Computed values

Crystal & Symmetry & System & Method & Remark & Result & experimental value \\
\hline
V2Nb2C3Si & P3m1, trigonal & Ti_{V} defect (site 3 of 4), x_Ti = 25% & r2SCAN meta-GGA & - & lattice parameter along the a axis 3.079 angstrom; c-axis lattice parameter 22.41 angstrom; ⟨d⟩ from the doped site to its 6 NNs 2.177 angstrom; ΔV/V (per-atom volumes) 1.217 % & - \\
Hf4GaSi & I422, tetragonal & - & HSE06 hybrid DFT & - & bulk modulus B 136 GPa & - \\
rhombohedral silver fulminate (AgNCO) & - & Ge_{C} defect, 1 of 6 replaced & B1WC & - & calculated largest gap near E_F 2.543 eV; calculated gap between the highest occupied and lowest unoccupied levels 2.543 eV & - \\
ordered In0.5Al0.5As0.25Sb0.75 & P1, triclinic & (010)-oriented surface, thickness t = 4.4 Å & HSE06 hybrid DFT & - & electron affinity (EA) 3.48 eV & - \\
Sc4InGeC2 & P-6m2, hexagonal & (11-20)-oriented surface, thickness t = 6.6 Å & DFT (PBEsol) & - & density of states N(E) averaged over approximately E_F ± 0.2 eV 0.414 states/eV per atom & - \\
Yb3Si5 & P31m, trigonal & Ge_{Si} defect (3-fold site), 1 of 15 replaced & r2SCAN meta-GGA & doubtful & density of states N(E) averaged over approximately E_F ± 0.4 eV 4.053 states/eV per atom & - \\
Rb2PdBr4Cl2 & I4/mmm, tetragonal & (101)-oriented surface, thickness t = 17.6 Å & sX-LDA & - & calculated lowest direct band-gap energy E_dir 1.437 eV & - \\
RuB & P-6m2 & - & DFT (PBEsol) & - & density of states N(E) averaged over approximately E_F ± 0.2 eV 0.269 states/eV per atom; Fermi velocity averaged over the Fermi surface 6.717 10⁵ m/s & - \\
dinickel silicide (Ni2Si) & I4/mmm, tetragonal & - & HSE06 hybrid DFT & - & density of states N(E) averaged over approximately E_F ± 0.4 eV 0.403 states/eV per atom & - \\
TiAl2 & Pmmn, orthorhombic & (100)-oriented surface, thickness t = 4.6 Å & DFT (PBEsol) & - & vacuum work function 3.90 eV & - \\
Hf3Si2 & P4/mbm, tetragonal & (101)-oriented surface, thickness t = 8.0 Å & rev-vdW-DF2 & - & density of states N(E) averaged over approximately E_F ± 0.2 eV 0.781 states/eV per atom & - \\
PtPd2Te6 & P-3m1, trigonal & S_{Te} defect (site 2 of 3), 1 of 24 replaced & DFT (PBEsol) & - & density of states N(E) averaged over approximately E_F ± 0.4 eV 0.440 states/eV per atom & - \\
Be2HgZnS4 & Cm & - & MACE-MPA-0 (machine-learned potential) & - & minimum optical phonon frequency ω_min at the Γ point (imaginary modes negative) 41.71 cm^-1 & - \\
erbium monosulfide (ErS) & Fm-3m, cubic & La_{Er} defect, 1 of 16 replaced & HSE06 hybrid DFT & not the ground state; doubtful & net spin magnetization integrated over the cell 41.31 μ_B & - \\
Ta2Nb2Ru & C2/m, monoclinic & - & r2SCAN meta-GGA & - & lattice parameter along the a axis 7.893 angstrom; cell length b 4.555 angstrom; c-axis lattice parameter 5.392 angstrom; crystal density 12.73 g/cc; mean nearest-neighbour (NN) spacing 2.766 angstrom; mean nearest-neighbour (NN) distance of niobium for a coordination number of 8 2.796 angstrom & - \\
Ca2SnS2O2 & Pbam, orthorhombic & - & HSE06 hybrid DFT & - & calculated E_gap 1.91 eV & - \\
ordered Ga0.5Al0.5Bi & I-42d, tetragonal & (110)-oriented surface, thickness t = 6.7 Å & HSE06 hybrid DFT & - & electron affinity (EA) 4.20 eV & - \\
SnH2F2 & P2_1, monoclinic & 2D slab, 2L & DFT-LDA & - & electron band mass 1.47 mₑ & - \\
AtBr2Cl & Cmc2_1, orthorhombic & - & SCAN+rVV10 & - & calculated E_gap 1.18 eV & - \\
Y2HfP3 & I4/mmm, tetragonal & (110)-oriented surface, thickness t = 13.6 Å & rev-vdW-DF2 & - & calculated E_gap 0.00 eV & - \\
VNbO4 & I41/a & (001) surface, 12.6 Å film & HSE06 hybrid DFT & - & electron affinity (EA) 3.92 eV & - \\
SrAgTeF & P4/nmm, tetragonal & - & HSE06 hybrid DFT & - & E_form -2.10 eV per atom & - \\
α-gallium oxide & R-3c, rhombohedral & - & r2SCAN+rVV10 & - & volume per atom 9.6 Å3/atom & Ga2O3 (C2/m): volume 10.44 Å³/atom (273 K, diffraction) \\
ordered TiPtGe0.25Si0.75 & I-42m, tetragonal & Pb_{Si} defect (site 2 of 2), 1 of 6 replaced & WC & doubtful: it includes the strain energy of another functional's geometry & substitution energy 1.93 eV & - \\